Computed values

Calculations on VFe<sub>3</sub> [Pm-3m] (-0.5% uniaxial strain along [111]) with DFT (PBEsol) (remark: doubtful) yield a N(E) within ~0.2 eV of E<sub>F</sub> of 0.948 states/eV per atom, an average electron speed at the Fermi level of 3.674 10⁵ m/s, a spin polarisation in the vicinity of the Fermi level of -34.91 %, a maximum local spin moment of 1.084 Bohr magnetons, an energy difference ΔE with respect to the unstrained lattice of 0.350 meV/atom and a uniaxial normal stress (compression negative) of -2.056 GPa.

With r2SCAN meta-GGA, we obtain for Ti2MoZr6N3 [C2/m] a softest optical mode frequency at q = 0 (negative if unstable) of 80.30 cm^-1.

With DFT (PBEsol), we obtain for LaZnGaAl<sub>2</sub> [Imm2] a softest optical mode frequency at q = 0 (negative if unstable) of 65.02 cm^-1, an electron-phonon coupling parameter of 0.257 and an electron mean free path λ (300 K) of 11.05 nm.

Calculations on CrMn<sub>2</sub>Ni [P4/mmm] with optPBE-vdW (remark: doubtful) yield a total magnetic moment per atom of 1.08 μ_B/atom.

Calculations on Na<sub>2</sub>CaSnSTe<sub>3</sub> [Cm] with r2SCAN meta-GGA yield a ΔE<sub>f</sub> of -0.99 eV/atom.

With r2SCAN meta-GGA, we obtain for Hf3SeS2 [Cmcm] a ΔE<sub>f</sub> of -1.43 eV/atom.

Calculations on NbAuAl [P-6m2] with HSE06 hybrid DFT (remark: doubtful: it includes the strain energy of another functional's geometry) yield an energy difference ΔE with respect to the P63/mmc phase of 36.78 meV/atom.

Calculations on Mg3Au2Ag [P4/mmm] with PBEsol+SOC yield a calculated band gap of 0.00 eV.

Calculations on CaLaPrZn [I4/mmm] with HISS yield a total magnetic moment per atom of 0.56 μ_B/atom.

Calculations on SrSiTeO<sub>6</sub> [P-6c2] with r2SCAN meta-GGA yield a ΔE<sub>f</sub> of -2.31 eV/atom.

Calculations on NaLiIn<sub>2</sub>Te<sub>4</sub> [I-4] with r2SCAN meta-GGA yield a softest optical mode frequency at q = 0 (negative if unstable) of 37.95 cm^-1, an average high-frequency dielectric constant of 5.969 and a directionally averaged long-wavelength refractive index of 2.443.

With DFT (PBEsol), we obtain for Rb<sub>2</sub>LiInBr<sub>2</sub>Cl<sub>4</sub> [P-1] a calculated lowest direct band-gap energy E<sub>dir</sub> of 3.134 eV.

Calculations on Ga<sub>5</sub>AlSb<sub>4</sub>As<sub>2</sub> [P3m1] with HSE06 hybrid DFT yield a N(E) within ~0.4 eV of E<sub>F</sub> of 0.035 states/eV per atom, a Hill shear modulus of 34.15 GPa, a Young's modulus (Voigt–Reuss–Hill average) of 84.78 GPa, a C<sub>11</sub> of 100.2 GPa, a C<sub>12</sub> of 32.28 GPa and a C<sub>13</sub> of 26.39 GPa.

With DFT (PBEsol), we obtain for Ga4GeBi2Se [I-42m] a softest optical mode frequency at q = 0 (negative if unstable) of 39.97 cm^-1.

Calculations on Rh<sub>2</sub>PdAuNi<sub>4</sub>Ge<sub>4</sub> [I4mm] with SOGGA yield a volume per atom of 13.1 Å³/atom.

With rev-vdW-DF2, we obtain for BaRhAl<sub>4</sub>Si<sub>2</sub> [P4/mmm] a ΔE<sub>f</sub> of -0.55 eV/atom.

Calculations on K2NiF4-type dicalcium silicate (+2.4% uniaxial strain along [110], other dimensions held) with B3PW91 yield a calculated lowest direct band-gap energy E<sub>dir</sub> of 7.183 eV.

Calculations on B<sub>2</sub>AsSb [P-4m2] (+1.5% shear strain between [100] and [001]) with TM yield an energy difference ΔE with respect to the unstrained lattice of 1.307 meV/atom and a shear stress of 1.795 GPa.

Calculations on Na<sub>2</sub>NiPd<sub>2</sub>Se<sub>4</sub> [Fmmm] with r2SCAN+rVV10 yield a ΔE<sub>f</sub> of -0.62 eV/atom.

With TM, we obtain for Al<sub>6</sub>As<sub>5</sub>Sb [P-4m2] (at 1 GPa) a volume per atom of 23.3 Å³/atom.

Calculations on HfTiNb6 [Cmmm] with r2SCAN meta-GGA yield a calculated band gap of 0.00 eV.

Calculations on CaMg<sub>2</sub>Bi<sub>2</sub> [P-3m1] with DFT-LDA yield a ΔE<sub>f</sub> of -0.60 eV/atom.

Calculations on GeSi<sub>3</sub> [C2/m] with GFN1-xTB (tight binding) (remark: without LO-TO splitting) yield a maximum zone-center phonon frequency (no LO-TO splitting) of 441 cm^-1. As measured, Si0.75Ge0.25 (diamond-type random alloy, Fd-3m) has a highest zone-centre phonon of 502 cm⁻¹ (film, 300 K, Raman scattering).

With DFT (PBEsol), we obtain for BeZn<sub>4</sub>S<sub>4</sub>Te [R3m] (remark: without LO-TO splitting) a maximum zone-center phonon frequency (no LO-TO splitting) of 586 cm^-1.